| formula | symmetry | system | theory | calculated band gap [eV] | measured |
|---|---|---|---|---|---|
| carbon | #227 | -1% uniaxial strain along [110] | PBE0@PBE | 5.84 | unstrained C (diamond, Fd-3m): band gap = 5.45 eV |
| Ta2SnS6 | #12 | - | rev-vdW-DF2 | 0.00 | - |
| W5GeSi9 | Fmm2 | -1% biaxial strain in the (001) plane | PBE | 0.00 | - |
| sodium lanthanum titanate | #121 | -1.5% uniaxial strain along [001] | WC | 2.09 | - |
| gallium nitride | #194 | - | HSE06@PBE | 2.30 | GaN (adamantine): band gap = 3.4 eV (300 K) |
| HfSiS | P4/nmm | at 6 GPa | HSE03 | 0.00 | HfSiS (PbFCl-type tetragonal, P4/nmm) at ambient pressure: band gap = 0 eV (metallic, no gap) |
| cubic barium zirconate | - | - | GW (G0W0@PBE) | 4.68 | band gap = 5.0 eV (perovskite, powder, optical spectroscopy) |
| Na2CaNI | #123 | -3% uniaxial strain along [100] | PBE0+D4 | 1.69 | - |